{"formula": "Ca2GeO4", "sg": "P63mc", "xc": "LAK", "remark": "doubtful: it includes the strain energy of another functional's geometry", "energy relative to the P21/c structure [meV/atom]": 306.1}
{"formula": "Mg3ZnO4", "sg": "Cmmm", "xc": "PBE", "formation energy [eV per atom]": -2.4}
{"formula": "GeSi7", "sg": "P3m1", "xc": "GFN1-xTB (tight binding)", "volume [Å³ per atom]": 22}
{"formula": "C11Si", "sg": "Cm", "xc": "PET-OMat-S (machine-learned potential)", "remark": "without LO-TO splitting", "highest zone-center phonon frequency [cm⁻¹]": 1258}
{"formula": "Zn2HgSTe2", "sg": "P3m1", "xc": "PBEsol", "remark": "without LO-TO splitting", "highest zone-center phonon frequency [cm⁻¹]": 265}
{"formula": "Pt2CoNiSi4", "sg": "Pm", "xc": "PBEsol", "density of states at the Fermi level [states/eV per atom]": 0.291}
{"formula": "zinc blende boron phosphide", "sg": "F-43m", "case": "biaxial ε∥ = -1.2%, (110) plane", "xc": "PBEsol", "lowest optical phonon at the zone centre (negative if imaginary) [cm⁻¹]": 818.6, "mean electronic relative permittivity": 9.336, "long-wavelength refractive index (mean over directions)": 3.055, "expt.": "unstrained BP (F-43m): refractive index = 3; unstrained BP (zinc-blende, F-43m): electronic permittivity = 8.2"}
{"formula": "MgZn5O6", "sg": "Cm", "case": "biaxial ε∥ = -3.6%, (001) plane", "xc": "PBE", "lattice constant a [Å]": 16.45, "lattice constant b [Å]": 3.175, "lattice constant c [Å]": 5.452, "density [g/cm³]": 5.216, "mean distance to the nearest neighbour [Å]": 1.971, "shortest distance from Zn to its first shell of neighbours [Å]": 1.974}
{"formula": "Pb4Al2TaNbO12", "sg": "I4/mmm", "case": "in the unit cell of Ba4Al2TaNbO12", "xc": "r²SCAN+rVV10", "calculated smallest direct gap [eV]": 1.647}
{"formula": "CsCl-type thallium bromide", "xc": "PBEsol", "calculated smallest direct gap [eV]": 1.820, "expt.": "smallest direct gap = 3.05 eV (optical)"}
{"formula": "Sc2InGaO6", "sg": "R3", "xc": "PBEsol", "hole mass (harmonic mean over directions) [m_e]": 1.449}
{"formula": "CoNi3Si8", "sg": "Cmmm", "case": "uniaxially strained by +4.5% along [010]", "xc": "PET-MAD-S 1.6 (machine-learned potential)", "volume [Å³ per atom]": 13}
{"formula": "GeNb3C3Sn", "sg": "P3m1", "xc": "optB86b-vdW", "volume [Å³ per atom]": 17}
{"formula": "Mo2SbS2", "sg": "P21/m", "case": "-2% biaxial strain in the (001) plane", "xc": "PBEsol", "longest distance from S to its first shell of neighbours [Å]": 2.543, "strain normal to the (001) plane [%]": 1.894}
{"formula": "In3Al4P4As3", "sg": "R3m", "xc": "MACE-MPA-0 (machine-learned potential)", "bulk modulus [GPa]": 75}
{"formula": "Sc2Ge2Te5", "sg": "P-3m1", "case": "uniaxially strained by -4.5% along [1-100]", "xc": "B3LYP", "calculated smallest direct gap [eV]": 1.409}
{"formula": "HfZrSe4", "sg": "P21/m", "case": "uniaxially strained by -2% along [100]", "xc": "r²SCAN", "longest distance from Se to its first shell of neighbours [Å]": 2.995, "mean transverse strain [%]": 0.614}
{"formula": "RuWO5", "sg": "Amm2", "xc": "r²SCAN", "longest distance from Ru to its first shell of neighbours [Å]": 2.117}
{"formula": "Zn3SSe2", "sg": "P-3m1", "xc": "r²SCAN", "remark": "doubtful", "density of states within about 0.2 eV of the Fermi level [states/eV per atom]": 0.202}
{"formula": "K4ZnP2", "sg": "C2221", "case": "+1.5% biaxial strain in the (001) plane", "xc": "LDA", "calculated smallest direct gap [eV]": 1.232}
{"formula": "Zn3S2Se", "sg": "C222", "xc": "PBE+D3(BJ)", "formation energy [eV per atom]": -0.6}
{"formula": "BaSrSnTiO6", "sg": "F-43m", "case": "at 5 GPa", "xc": "SevenNet-0 (machine-learned potential)", "volume [Å³ per atom]": 13}
{"formula": "SnSi2O6", "sg": "C222", "case": "in the unit cell of GeSi2O6", "xc": "optB88-vdW", "mean electron effective mass [electron masses]": 0.64}
{"formula": "Pb2ZrSnO6", "sg": "Pmm2", "xc": "PBE", "formation energy [eV per atom]": -1.9}
{"formula": "InLiSe", "sg": "P4/mmm", "xc": "PBEsol", "bulk modulus [GPa]": 29}
{"formula": "β-sodium disulfide", "case": "under an applied pressure of 2 GPa", "xc": "PBE", "remark": "without LO-TO splitting", "highest zone-center phonon frequency [cm⁻¹]": 440, "expt.": "NaS (P63/mmc) at ambient pressure: highest zone-centre phonon = 450 cm⁻¹ (powder, Raman)"}
{"formula": "trigonal GST-147", "xc": "LDA", "volume [Å³ per atom]": 30}
{"formula": "NbSe2Br2", "sg": "C2/m", "case": "+3.6% biaxial strain in the (001) plane, other dimensions held", "xc": "HSE06@PBE", "calculated smallest direct gap [eV]": 1.427}
{"formula": "WO3", "sg": "Im-3", "case": "+3.6% shear strain between [001] and [110]", "xc": "PBE", "energy relative to the unstrained cell [meV/atom]": 3.864, "shear stress [GPa]": 2.464}
{"formula": "LiPt7", "sg": "Fm-3m", "case": "uniaxially strained by +1.6% along [110]", "xc": "PET-OMat-S (machine-learned potential)", "volume [Å³ per atom]": 15, "expt.": "unstrained LiPt7 (Fm-3m): volume = 14.41 Å³/atom (diffraction)"}
{"formula": "molybdenum disulfide", "case": "nanosheet", "xc": "PBE", "remark": "without LO-TO splitting", "highest zone-center phonon frequency [cm⁻¹]": 458}
{"formula": "YSc2N3", "sg": "C2/m", "case": "uniaxially strained by +1.5% along [010]", "xc": "PET-OMat-S (machine-learned potential)", "energy relative to the unstrained cell [meV/atom]": 2.701, "uniaxial stress, positive in tension [GPa]": 4.586}